DFT results

SiGe (Cc) was studied in PBEsol, where its lattice constant a equals 7.839 Å, its lattice constant b equals 15.67 Å, its lattice constant c equals 6.786 Å, its density equals 3.931 g/cm³, its mean distance to the nearest neighbour equals 2.380 Å and its β of the conventional cell equals 125.3 °.
NaLiFe₂F₆ (Amm2) was studied in PBEsol, where its lattice constant a equals 7.431 Å, its lattice constant b equals 2.822 Å, its lattice constant c equals 10.18 Å, its density equals 3.978 g/cm³, its mean distance to the nearest neighbour equals 2.070 Å and its shortest distance from Fe to its first shell of neighbours equals 2.045 Å.
HgZnSe₂ (P3m1) (at a pressure of 1.5 GPa) was studied in PBE, where its lattice constant a equals 4.185 Å, its lattice constant c equals 34.71 Å, its density equals 6.687 g/cm³, its mean distance to the nearest neighbour equals 2.541 Å, its shortest distance from Hg to its first shell of neighbours equals 2.639 Å and its longest distance from Hg to its first shell of neighbours equals 2.656 Å.
Ni2PAs (Amm2) was studied in PBEsol, where its lattice constant a equals 4.924 Å, its lattice constant b equals 3.495 Å, its lattice constant c equals 18.15 Å, its density equals 7.125 g/cm³ and its mean distance to the nearest neighbour equals 2.351 Å.
Within PBEsol, Ge₅SiC₂ (R3m) (biaxially strained by -1% in the (0001) plane) is found to have a lattice constant a of 3.544 Å, a lattice constant c of 36.09 Å, a density of 5.269 g/cm³, a mean distance to the nearest neighbour of 2.116 Å, a shortest distance from C to its first shell of neighbours of 1.983 Å and a longest distance from C to its first shell of neighbours of 2.132 Å.
lead titanium oxide (R3m) (uniaxially strained by +1% along [0001]) was studied in PBEsol, where its lattice constant a equals 5.552 Å, its lattice constant c equals 6.966 Å, its density equals 8.119 g/cm³, its mean distance to the nearest neighbour equals 1.992 Å, its shortest distance from O to its first shell of neighbours equals 1.865 Å and its longest distance from O to its first shell of neighbours equals 2.116 Å. Experimentally, unstrained PbTiO3 (P4mm) has a density of 7.72 g/cm³ (ceramic).
Within PBE+D3(BJ), tetragonal bismuthyl iodide is found to have a lattice constant a of 4.001 Å, a lattice constant c of 9.119 Å, a density of 8.005 g/cm³ and a mean distance to the nearest neighbour of 2.692 Å. In the lab, it shows a = 4.02, c = 9.16 Å (E0_1 type) and a density of 7.922 g/cm³ (tetragonal, 298 K).
Na₃SI (Pm-3m) (optimized from Pm-3m input geometry) was studied in PBE, where its lattice constant a equals 5.332 Å, its density equals 2.497 g/cm³, its mean distance to the nearest neighbour equals 2.887 Å and its shortest distance from Na to another atom equals 2.666 Å.
Ti₂MoPtSi₄ (Pm) (biaxially strained by +3% in the (001) plane) was studied in r2SCAN, where its lattice constant a equals 4.967 Å, its lattice constant b equals 3.851 Å, its lattice constant c equals 6.236 Å, its density equals 7.005 g/cm³, its mean distance to the nearest neighbour equals 2.447 Å and its shortest distance from Mo to its first shell of neighbours equals 2.537 Å.
Within PBEsol, Cd₂STe (P3m1) is found to have a lattice constant a of 4.351 Å, a lattice constant c of 7.147 Å, a density of 5.448 g/cm³ and a mean distance to the nearest neighbour of 2.600 Å.
Within r2SCAN+D3(BJ), ReSTe (R3m) (biaxially strained by -1% in the (0001) plane) is found to have a lattice constant a of 3.246 Å, a lattice constant c of 20.15 Å, a density of 9.368 g/cm³, a mean distance to the nearest neighbour of 2.493 Å, a shortest distance from Re to its first shell of neighbours of 2.353 Å and a longest distance from Re to its first shell of neighbours of 2.353 Å.
Within PBE+U, Rb₂CoF₅ (C2/m) is found to have a lattice constant a of 13.65 Å, a lattice constant b of 5.993 Å, a lattice constant c of 7.621 Å and a β of the conventional cell of 117.3 °.
silicon dioxide (Fddd) was studied in PBEsol, where its lattice constant a equals 4.738 Å, its lattice constant b equals 9.483 Å, its lattice constant c equals 14.80 Å, its density equals 2.400 g/cm³ and its mean distance to the nearest neighbour equals 1.616 Å. In experiments on SiO2 (α-moganite, C2/c), the density is 2.59 g/cm³.
Within PBE, ZrTi₃O₈ (P1) (biaxially strained by +0.5% in the (001) plane) is found to have a lattice constant a of 3.901 Å, a lattice constant b of 5.706 Å, a lattice constant c of 7.683 Å, a density of 4.011 g/cm³, a mean distance to the nearest neighbour of 1.932 Å and a shortest distance from O to its first shell of neighbours of 1.866 Å.
LiAlSn2P4 (I-4) (at 3 GPa) was studied in PBE, where its lattice constant a equals 5.605 Å, its lattice constant c equals 11.36 Å, its density equals 3.679 g/cm³ and its mean distance to the nearest neighbour equals 2.401 Å.
Ti₇Nb₂ (P-6m2) (uniaxially strained by +0.8% along [0001]) was studied in PBE, where its lattice constant a equals 4.627 Å, its lattice constant c equals 8.468 Å, its density equals 5.509 g/cm³, its mean distance to the nearest neighbour equals 2.717 Å, its shortest distance from Ti to its first shell of neighbours equals 2.671 Å and its longest distance from Ti to its first shell of neighbours equals 3.029 Å.
Within PBE, GaAlNP (Pmm2) is found to have a lattice constant a of 3.510 Å, a lattice constant b of 3.576 Å, a lattice constant c of 4.950 Å, a density of 3.787 g/cm³ and a mean distance to the nearest neighbour of 2.085 Å.
InGaSb₂ (Cm) was studied in PBE, where its lattice constant a equals 6.415 Å, its lattice constant b equals 5.809 Å, its lattice constant c equals 6.377 Å, its density equals 6.816 g/cm³, its mean distance to the nearest neighbour equals 2.895 Å and its β of the conventional cell equals 118.6 °.
TaMo₃N₄ (R-3m) (at a pressure of 3 GPa) was studied in PBE, where its lattice constant a equals 3.082 Å, its lattice constant c equals 30.00 Å, its density equals 10.59 g/cm³, its mean distance to the nearest neighbour equals 2.168 Å, its shortest distance from Mo to its first shell of neighbours equals 2.170 Å and its longest distance from Mo to its first shell of neighbours equals 2.195 Å.
Hf2ZrTiO8 (Pmm2) (at 1.5 GPa) was studied in PBEsol, where its lattice constant a equals 3.514 Å, its lattice constant b equals 7.047 Å, its lattice constant c equals 5.141 Å, its density equals 8.140 g/cm³, its mean distance to the nearest neighbour equals 1.997 Å and its shortest distance from O to its first shell of neighbours equals 1.925 Å.
Within PBE, Ho₂MnSi₃ (P6/mmm) is found to have a lattice constant a of 8.148 Å and a lattice constant c of 3.891 Å.
Within r2SCAN+D3(BJ), WAsI (Pm) (biaxially strained by -3% in the (001) plane) is found to have a lattice constant a of 6.054 Å, a lattice constant b of 3.326 Å, a lattice constant c of 13.38 Å, a density of 9.505 g/cm³, a mean distance to the nearest neighbour of 2.629 Å and a shortest distance from I to its first shell of neighbours of 2.713 Å.
Within PBEsol, FeBiI (Pmn2₁) is found to have a lattice constant a of 3.734 Å, a lattice constant b of 5.839 Å, a lattice constant c of 6.521 Å, a density of 9.150 g/cm³, a mean distance to the nearest neighbour of 2.615 Å and a shortest distance from Bi to its first shell of neighbours of 2.612 Å.
Within PBEsol, Au2PbP2 (Cmcm) is found to have a lattice constant a of 3.244 Å, a lattice constant b of 11.37 Å, a lattice constant c of 11.19 Å, a density of 10.67 g/cm³ and a mean distance to the nearest neighbour of 2.389 Å. In experiments on it, a = 3.236, b = 11.371, c = 11.218 Å (X-ray diffraction, on the paper's own axes).
AuCuSn₂ (P-3m1) (uniaxially strained by -1.5% along [1-100]) was studied in PBE, where its lattice constant a equals 4.267 Å, its lattice constant c equals 5.353 Å, its density equals 9.668 g/cm³, its mean distance to the nearest neighbour equals 2.716 Å, its shortest distance from Sn to its first shell of neighbours equals 2.755 Å and its longest distance from Sn to its first shell of neighbours equals 2.878 Å. Experimentally, unstrained AuCuSn2 (P-3m1) has a = 4.26, c = 5.269 Å (single crystal, X-ray diffraction).
SrSnS₃ (Pnma) (uniaxially strained by +1.5% along [100]) was studied in PBEsol, where its lattice constant a equals 8.243 Å, its lattice constant b equals 3.855 Å, its lattice constant c equals 14.03 Å, its density equals 4.508 g/cm³, its mean distance to the nearest neighbour equals 2.630 Å and its shortest distance from Sn to its first shell of neighbours equals 2.458 Å.
Within r2SCAN, HfPtSi2 (Pmc21) (-3.6% biaxial strain in the (010) plane) is found to have a lattice constant a of 3.157 Å, a lattice constant b of 6.932 Å, a lattice constant c of 5.820 Å, a density of 11.21 g/cm³, a mean distance to the nearest neighbour of 2.521 Å and a shortest distance from Pt to its first shell of neighbours of 2.426 Å.
Within PBEsol, Si₃C₂Ge (Cmc2₁) (at a pressure of 16 GPa) is found to have a lattice constant a of 2.938 Å, a lattice constant b of 19.67 Å, a lattice constant c of 4.944 Å, a density of 4.206 g/cm³, a mean distance to the nearest neighbour of 1.924 Å and a shortest distance from C to its first shell of neighbours of 1.824 Å.
Within PBE, Er₄Co₂P₅ (P-3m1) is found to have a lattice constant a of 3.849 Å and a lattice constant c of 16.10 Å.
Within PBEsol, monoclinic manganese(II) metavanadate (biaxially strained by -3% in the (010) plane) is found to have a lattice constant a of 8.989 Å, a lattice constant b of 3.565 Å, a lattice constant c of 6.362 Å, a density of 4.498 g/cm³, a mean distance to the nearest neighbour of 1.759 Å and a shortest distance from Mn to its first shell of neighbours of 1.923 Å. Experimentally, MnV2O6 (C2/m) has a = 9.301, b = 3.532, c = 6.752 Å (powder XRD, on the paper's own axes).
K₂Au₂I₃Cl₃ (Fmm2) was studied in PBE, where its lattice constant a equals 11.42 Å, its lattice constant b equals 11.50 Å, its lattice constant c equals 11.63 Å, its density equals 4.173 g/cm³ and its mean distance to the nearest neighbour equals 2.673 Å.
Fe2PtNi9 (P4/mmm) was studied in PBEsol, where its lattice constant a equals 3.531 Å, its lattice constant c equals 10.54 Å, its density equals 10.55 g/cm³, its mean distance to the nearest neighbour equals 2.455 Å, its shortest distance from Ni to its first shell of neighbours equals 2.440 Å and its longest distance from Ni to its first shell of neighbours equals 2.563 Å.